Calculated properties

Calculations on alpha-Ga4GeO8 (space group C2/m, no. 12) with GGA-PBE yield a net spin moment of 0.00 Bohr magnetons per atom. Calculations on AgScTe2 (space group R-3m, no. 166) with HSEsol yield a net spin moment of 0.00 Bohr magnetons per atom. Calculations on Fe4Co11Cu (space group P-43m, no. 215) with r²SCAN yield a net spin moment of 2.03 Bohr magnetons per atom. With r²SCAN+rVV10, we obtain for KTiBr3 (space group Pnma, no. 62) a net spin moment of 0.00 Bohr magnetons per atom. Calculations on chalcopyrite MgSnP2 with GGA-PBE yield a net spin moment of 0.00 Bohr magnetons per atom. With r²SCAN, we obtain for LiPd2ScTe2 (space group P-4m2, no. 115) a net spin moment of 0.00 Bohr magnetons per atom. With r²SCAN, we obtain for Tl2Ca2O5 (space group Cmc2_1, no. 36) a net spin moment of 0.00 Bohr magnetons per atom. Calculations on CaLa3Sb2Te3 (space group P63/mcm) with GGA-PBE yield a net spin moment of 0.00 Bohr magnetons per atom. With HSEsol, we obtain for BiTh3Se4Cl (space group Pm, no. 6) a net spin moment of 0.00 Bohr magnetons per atom. Calculations on CuCd2(PO4)2 (space group P-1, no. 2) with r²SCAN yield a net spin moment of 0.00 Bohr magnetons per atom. Calculations on Th4SnI4 (space group Ibam) with r²SCAN+rVV10 yield a net spin moment of 0.05 Bohr magnetons per atom. With r²SCAN, we obtain for HgBr2 (space group P42/mnm) a net spin moment of 0.00 Bohr magnetons per atom. With r²SCAN, we obtain for K2BiAuO4 (space group P-1, no. 2) a net spin moment of 0.00 Bohr magnetons per atom. Calculations on Mn4Ti7O16 (space group P-1, no. 2) with r²SCAN+U+rVV10 yield a net spin moment of 0.00 Bohr magnetons per atom. With r²SCAN, we obtain for inverse Heusler Fe2CoGe a net spin moment of 1.47 Bohr magnetons per atom. Experiment gives it a saturation moment per atom of 1.35 μB (polycrystal, 5 K, SQUID magnetometry at 5 T). With r²SCAN, we obtain for Ba2CaPuO6 (space group P21/c) (remark: the magnetic order is undecided) a net spin moment of 0.20 Bohr magnetons per atom. Calculations on Ta2BSe2 (space group R-3m, no. 166) with r²SCAN+rVV10 yield a net spin moment of 0.00 Bohr magnetons per atom. Calculations on PtGe2I6 (space group Fdd2) with r²SCAN+rVV10 yield a net spin moment of 0.00 Bohr magnetons per atom. Calculations on Pt5AlP (space group P4/mmm, no. 123) with r²SCAN yield a net spin moment of 0.00 Bohr magnetons per atom. Calculations on SrCu2CoOSe2 (space group C2, no. 5) with r²SCAN yield a net spin moment of 0.00 Bohr magnetons per atom. With r²SCAN, we obtain for Na3NbO4 (space group P-43m) a net spin moment of 0.00 Bohr magnetons per atom. With r²SCAN+U, we obtain for V2Si3O11 (space group R3m, no. 160) a net spin moment of 0.00 Bohr magnetons per atom. Calculations on BaLu2MgO5 (space group Immm, no. 71) with r²SCAN yield a net spin moment of 0.00 Bohr magnetons per atom. With r²SCAN+rVV10, we obtain for CuScTi2S6 (space group R-3, no. 148) a net spin moment of 0.00 Bohr magnetons per atom.